crystal	symmetry	system	functional	remark	result	experiment
orthorhombic YAuC$_{2}$ (yttrium gold carbide)	Amm2, No. 38	-	MACE-MPA-0 (machine-learned potential)	-	E$_{form}$ 0.09 eV/atom	-
trigonal intermetallic SrScZn$_{2}$Ga$_{2}$	P$\bar{3}$m1, No. 164	at the lattice parameters of SrYZn$_{2}$Ga$_{2}$	GGA-PBEsol	without LO-TO splitting	top zone-centre optical mode 204 cm^-1	-
tetragonal intermetallic AuCu$_{5}$Sn$_{2}$	I4/mmm, No. 139	at the lattice parameters of AuCu$_{5}$Ga$_{2}$	GGA-PBEsol	-	electron-phonon resistivity at 300 K 4.7 uOhm cm	-
trigonal scandium oxysulfide (Sc$_{2}$O$_{2}$S)	P$\bar{3}$m1, No. 164	-	PET-OMat-S+D3(BJ) (machine-learned potential)	-	lowest ω$_{opt}$(Γ) (< 0 if imaginary) 188.1 cm^-1; average lattice thermal conductivity at 300 K 14.78 W/mK; phonon thermal conductivity κ$_{ph}$ in the plane normal to c at 300 K 16.63 W/mK; c-axis κ$_{lat}$ at 300 K 11.08 W/mK; average κ$_{L}$ at 300 K (isotopically pure) 14.91 W/mK	-
AgCr4NiTe8	F-43m	-	HSE	doubtful	magnetic moment per atom 0.74 μB/atom	-
orthorhombic InGa$_{3}$NAs$_{3}$	Amm2, No. 38	-	r²SCAN	without LO-TO splitting	top zone-centre optical mode 452 cm^-1	-
rhombohedral Cd$_{2}$Mg$_{5}$Te$_{7}$ (cadmium magnesium telluride)	R3m, No. 160	-	r²SCAN	-	hole effective mass (harmonic mean over directions) 0.464 m_0	-
hexagonal GdCuO$_{2}$ (gadolinium copper oxide)	P6$_{3}$/mmc, No. 194	under an applied pressure of 4.5 GPa	GGA-PBEsol	-	ΔV/V$_{0}$ -3.435 %	-
trigonal W$_{3}$RuN$_{4}$ (tungsten ruthenium nitride)	P$\bar{3}$m1, No. 164	-	GGA-PBEsol	-	E$_{form}$ -0.22 eV/atom	-
cubic intermetallic Nb$_{2}$VMo	F$\bar{4}$3m, No. 216	-	GGA-PBEsol	-	lowest ω$_{opt}$(Γ) (< 0 if imaginary) 199.6 cm^-1	-
cubic intermetallic Nb$_{2}$CrMn	Fm$\bar{3}$m, No. 225	-2% [001] uniaxial strain	HISS	-	theoretical band-gap energy 0.00 eV	-
1T-TiS2	P-3m1	-	rVV10	without LO-TO splitting	top zone-centre optical mode 349 cm^-1	-
ε-FeSi-type nickel monosilicide	-	-3% equibiaxial strain in (001)	MACE-MPA-0 (machine-learned potential)	without LO-TO splitting	top zone-centre optical mode 392 cm^-1	NiSi (Pnma): highest zone-centre phonon 398 cm⁻¹ (film, Raman scattering at room temperature)
1T-vanadium disulfide	-	-	rVV10	-	magnetic moment per atom 0.19 μB/atom	-
Zr5Sn	Cmmm	-	DFT-LDA	-	atomic volume 21.3 Å³ per atom	-
cubic intermetallic ScIrCoGa	F$\bar{4}$3m, No. 216	-	HSE	-	theoretical band-gap energy 0.00 eV	-
GaAs	P42/mnm	+3.6% biaxial strain in the (001) plane, other dimensions held	evGW0@r2SCAN	-	theoretical band-gap energy 0.91 eV	unstrained GaAs (ZnS type, F-43m): band gap 1.35 eV (298 K)
cubic intermetallic TiTaNbAl	F$\bar{4}$3m, No. 216	-	PET-OMAD-S (machine-learned potential)	-	v$_{L}$ (polycrystal) 4.718 km s⁻¹; transverse wave speed c$_{T}$ in a polycrystalline solid 2.030 km s⁻¹; θ$_{D}$^el 267.2 K	-
tetragonal intermetallic NbPt	P4/nmm, No. 129	-	GGA-PBEsol	-	electron-phonon resistivity at 300 K 14.2 uOhm cm	-
orthorhombic CdVAlO$_{4}$ (cadmium vanadium aluminum oxide)	Imma, No. 74	-	r²SCAN	-	atomic volume 11.1 Å³ per atom	-
cubic intermetallic LiLuNiSn	F$\bar{4}$3m, No. 216	(001)-plane biaxial strain: +2%, cell clamped out of plane	GGA-PBEsol	without LO-TO splitting	top zone-centre optical mode 370 cm^-1	-
cubic TiMnRhSi (titanium manganese rhodium silicide)	F$\bar{4}$3m, No. 216	-	HSEsol	-	theoretical min. direct gap 1.746 eV; hole effective mass (harmonic mean over directions) 0.392 m_0; G$_{Hill}$ 158.8 GPa; E$_{VRH}$ 395.6 GPa; second-order elastic constant C$_{11}$ 477.8 GPa; second-order elastic constant C$_{12}$ 150.0 GPa	-
cubic intermetallic Rh$_{3}$Sn	Pm$\bar{3}$m, No. 221	-	MACE-MPA-0 (machine-learned potential)	-	incompressibility 191 GPa	-
tetragonal intermetallic ZrTi$_{5}$W$_{2}$Zn$_{4}$	I4/mmm, No. 139	-	HSE	-	theoretical band-gap energy 0.00 eV	-